| Formula | Symmetry | System | Method | Remark | Result | experiment |
|---|---|---|---|---|---|---|
| Kr (krypton) | P6_3/mmc, No. 194 | under 1 GPa | HSE06+D3 | - | calculated minimum direct band gap 8.753 eV; direction-averaged hole mass mh (harmonic mean) 1.882 m₀ | Kr (solid, Fm-3m) at ambient pressure: band gap 11.7 eV (20 K, optical absorption) |
| Mg3Hg4Se2Te5 | R3m, No. 160 | under 6 GPa | r²SCAN | - | mean atomic volume 29.1 Å3/atom | - |
| GeSe2 | I-42d | - | MVS | - | calculated band gap 2.56 eV | GeSe2 (amorphous): optical gap 2.1 eV (298 K) |
| ruthenium iridium cobalt silicide Ru4IrCoSi2 | P-4m2, No. 115 | - | GGA-PBEsol | without LO-TO splitting | maximum zone-center phonon frequency (no LO-TO splitting) 338 cm-1 | - |
| molybdenum titanium tin sulfide MoTi2SnS8 | P3m1, No. 156 | - | rVV10 | without LO-TO splitting | maximum zone-center phonon frequency (no LO-TO splitting) 371 cm-1 | - |
| C10H10F6BrN2P | C2/m, No. 12 | - | rVV10 | doubtful | direction-averaged hole mass mh (harmonic mean) 2.247 m₀ | - |
| ZrTiSe2H2Br2 | R3m, No. 160 | under biaxial strain of -2.25% in the (0001) plane | r2SCAN+D3(BJ) | - | mean atomic volume 17.2 Å3/atom | - |
| SrGeBr6 | R-3m | - | SOGGA | - | electron effective mass 0.27 m₀ | - |
| SiGe3 | P-4m2 | - | PET-OMat-S (machine-learned potential) | - | E_form 0.02 eV atom⁻¹ | - |
| IrNiSi4 | R-3m | +1.6% uniaxial strain along [0001], other dimensions held | GGA-PBEsol | - | average DOS within approximately ±0.2 eV of the Fermi level 0.224 states/eV per atom; E_strain 3.103 meV per atom; uniaxial stress (+ tensile, − compressive) 4.215 GPa | - |
| C18H8N4O2 | C2/m | at 2 GPa | r2SCAN+D3(BJ) | - | mean atomic volume 8.7 Å3/atom | C18H8N4O2 (C2/m) at ambient pressure: volume 10.04 Å³/atom (296 K, diffraction) |
| Li4SnSiS6 | Cm, No. 8 | - | PET-OMat-S (machine-learned potential) | - | E_form -0.98 eV atom⁻¹ | - |